First-principles data

RbZn4As3 (#123) ((001)-plane biaxial strain: +1.5%) was studied in DFT (PBE), where its lattice strain perpendicular to the (001) planes equals -1.229 %. SnWS5 (#107) was studied in PET-MAD-S 1.6 (machine-learned potential), where its elastic stiffness coefficient c11 equals 2.26 GPa, its elastic stiffness coefficient c12 equals 76.91 GPa, its elastic stiffness coefficient c13 equals 3.21 GPa, its elastic stiffness coefficient c33 equals 10.79 GPa and its elastic stiffness coefficient c44 equals -9.27 GPa. Within HSE06@PBE, a free-standing 2D crystal of SnSSe (uniaxial Δa/a0 = +2.4%, with a the shortest lattice vector) is found to have a calculated energy band gap of 1.54 eV. Zn4Se3O (#8) was studied in DFT (PBEsol), where its formation energy from the elements equals -0.74 eV atom⁻¹. Within vdW-DF-cx, ZnSiN2 (P3m1) (-0.75% biaxial strain in the (0001) plane) is found to have an elastic strain energy of 1.577 meV per atom and a ⟨σ∥⟩ (tension positive) of -3.248 GPa. Within optB88-vdW, HfSnSe4 (#164) is found to have a calculated lowest direct bandgap of 0.974 eV. RuNi (P4/mmm) (on the lattice of RuIr) was studied in DFT (PBEsol), where its lowest zone-center optical phonon frequency (negative if imaginary) equals 128.5 cm^-1. Nb2CN (P3m1) (+3% biaxial strain in the (0001) plane, other dimensions held) was studied in DFT (PBE) (remark: doubtful), where its ⟨vF⟩ equals 3.463 10⁵ m/s. Within DFT (PBEsol), NaOH (#57) is found to have a calculated lowest direct bandgap of 3.395 eV. Within DFT (PBE), Co4AlSiO8 (#216) is found to have a V/N of 9.9 A^3/atom. wurtzite AlN (+1.6% strain along the [0001] axis, no transverse cell relaxation) was studied in PET-OMat-S (machine-learned potential), where its lowest zone-center optical phonon frequency (negative if imaginary) equals 234.8 cm^-1. InS (#12) ((001)-plane biaxial strain: +0.5%) was studied in PBE+D3(BJ), where its first-shell In bond distance (max.) equals 2.785 Å and its lattice strain perpendicular to the (001) planes equals -1.057 %. VNbCSi (#160) was studied in PET-OMAD-S (machine-learned potential) (remark: without LO-TO splitting), where its ω_max(Γ) equals 680 cm^-1. GaAlN2 (R-3m) (at 6 GPa) was studied in DFT (PBEsol) (remark: without LO-TO splitting), where its ω_max(Γ) equals 705 cm^-1. In the lab, InP (F-43m) shows a volume of 25.41 Å³/atom (diffraction). Within DFT (PBE), zinc-blende InP is found to have a V/N of 26.8 A^3/atom. Within DFT (PBEsol), In3AsSb2 (#119) ((100)-plane biaxial strain: +1.5%) is found to have a c-axis length of 19.35 Å, a ρ of 5.544 g/cm3, a mean distance to the closest neighbouring atom of 2.757 Å, a minimum first-shell distance around As of 2.691 Å, a first-shell As bond distance (max.) of 2.712 Å and a lattice strain perpendicular to the (100) planes of -1.036 %. Within DFT (PBEsol), Ga5AlP3As3 (Cm) is found to have a calculated energy band gap of 1.04 eV. InAg3O2 (#166) was studied in SevenNet-0 (machine-learned potential), where its lowest zone-center optical phonon frequency (negative if imaginary) equals 35.32 cm^-1. Within GLLB-SC, SnBi4Te7 (P-3m1) is found to have a calculated energy band gap of 0.71 eV. Zn5SSe3Te (Imm2) was studied in r2SCAN meta-GGA, where its a equals 4.041 Å, its b-axis length equals 4.041 Å, its c-axis length equals 28.38 Å, its ρ equals 5.186 g/cm3 and its mean distance to the closest neighbouring atom equals 2.449 Å. Within DFT (PBEsol), CdHgPBr (#25) is found to have a calculated lowest direct bandgap of 1.075 eV. Within PBE+D3(BJ), CdHgAsCl (P3m1) is found to have a formation energy from the elements of -0.27 eV atom⁻¹. Within r2SCAN meta-GGA, a free-standing 2D crystal of SnSb2Te4 (biaxial strain ε∥ = -1.2%) is found to have an IP of 4.86 eV. In the lab, unstrained Fe2TiO5 (Cmcm) shows a volume of 11.32 Å³/atom (diffraction). pseudobrookite Fe2TiO5 ((100)-plane biaxial strain: +3%) was studied in CHGNet 0.3.0 (machine-learned potential), where its V/N equals 12.2 A^3/atom.